Simulation summary

According to r2SCAN, Zr incorporated on the Nb sublattice in NbVF6 [Fm-3m] (1 of 4 replaced) (remark: not the ground state) has a substitution energy E_sub of -4.20 eV.
According to PBEsol+DMFT, the (110) face of BaSr2CrF8 [P-1] (slab thickness = 10.6 Å) has a largest persistent d-electron local moment in the paramagnet of 3.932 μ_B and a maximum equal-time d-shell moment of 3.959 μ_B.
At the HSE06 level, Hg substituting for Zn (site 3 of 4) in Zn8S7Se [P-4m2] (6.25% Hg) shows a lattice parameter a of 3.882 angstrom, a cell length c of 21.95 angstrom, a mean dopant-site bond length (CN = 4) of 2.529 angstrom and a volume change per atom of 1.659 %.
According to HSE06, a neutral Se vacancy (next to 4 Zn) in CdZn3Se2Te2 [R3m] (32-atom cell) has an average outward displacement of the defect's nearest neighbors of -0.013 angstrom and a largest displacement of a host atom of 0.795 angstrom.
According to HSE06, the (100) surface of Ba2Au2Sn [Immm] (9.5 Å film) (remark: doubtful: it includes the strain energy of another functional's geometry) has an E_surf of 0.56 J/m².
According to r2SCAN+SOC, In incorporated on the Ti sublattice (12-fold site) in Ti5Se4 [I4/m] (1 of 15 replaced) has an electronic density of states near the Fermi level (within about 0.4 eV) of 0.670 states/eV per atom.
According to r2SCAN, Na2Li2SnO4 [P-1] has a cell volume per atom of 11.8 Å³/atom.
According to HSE06, a (001) slab of SrZn (~12 Å thick) has an electronic density of states near the Fermi level (within about 0.2 eV) of 0.674 states/eV per atom.
At the r2SCAN level, the (110) surface of TiNbMoZn [P4mm] (9.2 Å film) shows an E_surf of 2.21 J/m².
At the WC level, Li2TlCl3 [P-4m2] shows an incompressibility of 26 GPa.
At the WC level, the (11-20) face of TaMo6 [R-3] (slab thickness = 11.8 Å) shows a vacuum work function of 4.03 eV.
According to r2SCAN, CsNaPbF6 [P312] has a formation enthalpy of -2.60 eV/atom.
According to r2SCAN, Pb4SnSSe4 [I4/m] has a formation enthalpy of -0.62 eV/atom.
At the v2-sregTM level, Pb4ZnSnHg2Te8 [C2/m] shows a computed bandgap of 0.00 eV.
At the r2SCAN level, CsRbAg6S4 [C2/m] shows an incompressibility of 13 GPa.
According to LDA, the neutral S vacancy (site 1 of 10) in TiSn3NbS10 [P3m1] (45-atom cell, chemical potentials of the pure elements) (remark: doubtful: it includes the strain energy of another functional's geometry) has a defect formation energy of 1.75 eV.
At the r2SCAN level, Zr2ZnN [P63/mmc] shows an electronic density of states near the Fermi level (within about 0.4 eV) of 0.442 states/eV per atom.
According to LDA, the (110) face of Y2NiF8 [C2/m] (slab thickness = 11.0 Å) has an ionization energy of 5.80 eV.
According to PBEsol, Sc4TiIr5 [P4/mmm] has a formation enthalpy of -0.96 eV/atom.
At the r2SCAN level, a neutral Se-on-Te antisite defect (site 2 of 3) in Cd6S2SeTe3 [P3m1] (36-atom cell, chemical potentials of the pure elements) shows a defect formation energy of -0.51 eV.
According to LDA, the (100) surface of K2CuVSe4 [Fddd] (5.5 Å film) (remark: doubtful: it includes the strain energy of another functional's geometry) has an E_surf of 0.88 J/m².
According to r2SCAN, the (100) face of CaIrSn3 [I4mm] (slab thickness = 4.7 Å) has a vacuum work function of 4.05 eV.
At the PBEsol level, IrSn [P-3m1] shows an electronic density of states near the Fermi level (within about 0.4 eV) of 0.442 states/eV per atom.
According to optB88-vdW, In incorporated on the Sc sublattice (5-fold site) in Sc5Te3 [P-31m] (1 of 30 replaced) (remark: doubtful: it includes the strain energy of another functional's geometry) has a substitution energy E_sub of 0.64 eV.
At the r2SCAN level, ScVFe2 [P4/mmm] shows a cell volume per atom of 13.1 Å³/atom.
At the r2SCAN level, NiCu4Al5 [P4/mmm] shows a lattice parameter a of 2.951 angstrom, a cell length c of 14.52 angstrom, a crystal density of 5.878 g cm⁻³, a mean NN distance of 2.529 angstrom and a separation of the closest pair of atoms of 2.489 angstrom.
At the HSE06 level, the (100) face of KAg2PSe4 [I-42m] (slab thickness = 10.3 Å) shows a computed bandgap of 1.96 eV.
At the PBEsol level, the (010) face of Ge6TeSe5 [Cm] (slab thickness = 5.9 Å) shows an ionization energy of 4.83 eV.
According to HSE06, HfPd6Ag [P4/mmm] has an electronic density of states near the Fermi level (within about 0.4 eV) of 0.510 states/eV per atom.
According to N12, Ga substituting for Sn in Zr6IrSn2 [P-62m] (1 in 6) (remark: doubtful: it includes the strain energy of another functional's geometry) has a substitution energy E_sub of 0.38 eV.
According to r2SCAN, Ga3PAsSb [P1] has a computed energy gap between occupied and unoccupied states of 0.050 eV.
According to vdW-DF3-opt1, fergusonite LaNbO4 [C2/c] has a computed largest energy gap near the Fermi level of 3.940 eV and a computed energy gap between occupied and unoccupied states of 3.940 eV. In the lab, it shows an optical gap of 4.35 eV (from a fit that allows for excitons, at an unstated temperature, by diffuse reflectance, on a powder).